DFT results

Compound  Space group  System  Theory  Remark  Result  lab value
WMo<sub>3</sub>N<sub>4</sub>  P3m1  P3m1 atomic arrangement with 12% mixed pairs  DFT (PBE)  doubtful: it includes the strain energy of another functional's geometry  ΔE relative to the P-3m1 configuration -23.21 meV per atom  -
SrV4O7  C2/c  -  PBE+U  -  V/N 15.9 Å³/atom  -
BaFe<sub>2</sub>PbO<sub>6</sub>  P4/mmm  (001) in-plane biaxial strain of -2.4%  DFT (PBE)  -  mean density of states in a window of roughly ±0.2 eV centred on E<sub>F</sub> 0.264 states/eV per atom; spin polarization near the Fermi level -10.53 %; maximum spin magnetic moment on a single atom 2.733 Bohr magnetons; average of the two in-plane principal stresses (tension taken as positive) -6.327 GPa  -
GaVS<sub>2</sub>Se<sub>2</sub>  P-6m2  -  PBE+D3(BJ)  -  enthalpy of formation -0.43 eV per atom  -
ZnIn2Se4  I-4  -  DFT (PBEsol)  -  V/N 26.5 Å³/atom  volume 26.60 Å³/atom (diffraction)
TiNb<sub>2</sub>TaSi<sub>4</sub>  Pmm2  uniaxial strain ∥ [100]: +1%  DFT (PBE)  -  mean density of states in a window of roughly ±0.2 eV centred on E<sub>F</sub> 0.463 states/eV per atom  -
PtCu5Al2  R-3m  -  PET-OMAD-S (machine-learned potential)  -  enthalpy of formation -0.28 eV per atom  -
TaV<sub>2</sub> Laves phase  Fd-3m  -  DFT (PBEsol)  without LO-TO splitting  highest phonon wavenumber at q = 0 (without LO–TO splitting) 372 cm⁻¹  -
ZrSnSe<sub>4</sub>  P2/m  -  PBE+D3(BJ)  -  a 5.980 Å; lattice constant b 3.768 Å; unit-cell parameter c 6.708 Å; calculated density 5.780 g/cm3; ⟨d<sub>NN</sub>⟩ 2.697 Å; lattice angle β of the conventional cell 92.15 degrees  -
WMoC<sub>2</sub>  Pmm2  uniaxially strained by +1.6% along [010], zero transverse strain  DFT (PBEsol)  -  mean density of states in a window of roughly ±0.2 eV centred on E<sub>F</sub> 0.188 states/eV per atom; average electron speed at the Fermi level 4.899 10⁵ m/s; strain energy E<sub>s</sub> 5.033 meV per atom; σ (uniaxial, tension positive) 10.37 GPa  -
Be<sub>7</sub>Nb<sub>3</sub>Ni<sub>4</sub>  Cmcm  -  DFT (PBE)  -  a 2.967 Å; lattice constant b 20.47 Å; unit-cell parameter c 10.06 Å  -
SrFe<sub>2</sub>Al<sub>2</sub>O<sub>7</sub>  C2/c  -  PBE+U  -  maximum spin magnetic moment on a single atom 4.220 Bohr magnetons  -
Al<sub>4</sub>Sb<sub>3</sub>P  P-43m  uniaxially strained by +3% along [111], zero transverse strain  DFT (PBEsol)  -  directionally averaged hole effective mass (harmonic mean) 0.182 m_e; strain energy E<sub>s</sub> 8.237 meV per atom; σ (uniaxial, tension positive) 3.267 GPa  -
B2 thorium monophosphide  -  -  PBEsol+SOC  -  V/N 21.6 Å³/atom  ThP (Fm-3m): volume 24.80 Å³/atom (diffraction)
GaTe  F-43m  -  DFT-LDA  -  computed band gap E<sub>g</sub> 0.00 eV  GaTe (layered, C2/m): band gap 1.66 eV (300 K)
Hf<sub>3</sub>Se<sub>5</sub>Te  -  2D sheet  DFT-LDA  -  conduction band minimum below the vacuum level 5.18 eV  -
InGaSe2  -  sheet  HSE06@PBE  doubtful  IP 6.50 eV  -
InAlPSb  P3m1  -3% biaxial strain in the (11-20) plane, other dimensions held  DFT (PBE)  -  mean density of states in a window of roughly ±0.2 eV centred on E<sub>F</sub> 0.093 states/eV per atom; strain energy E<sub>s</sub> 20.34 meV per atom; average of the two in-plane principal stresses (tension taken as positive) -4.056 GPa  -
CrMnTe<sub>2</sub>  Imm2  -  MACE-MPA-0 (machine-learned potential)  without LO-TO splitting  highest phonon wavenumber at q = 0 (without LO–TO splitting) 179 cm⁻¹  -
TaNbN<sub>2</sub>  C2/m  -  DFT (PBEsol)  -  V/N 10.4 Å³/atom  -
Sm<sub>2</sub>PtNiP<sub>2</sub>  Pmc2<sub>1</sub>  -  DFT (PBE)  -  V/N 19.0 Å³/atom  -
Sb2S3  -  sheet  PBE+D3(BJ)  -  IP 5.81 eV  -
La<sub>2</sub>Al<sub>3</sub>Pb  Pmm2  -  r2SCAN meta-GGA  -  enthalpy of formation -0.55 eV per atom  -
SnGeSe2  Pmc21  -1% uniaxial strain along [100]  DFT-LDA  -  computed E<sub>g</sub>^dir 0.886 eV  -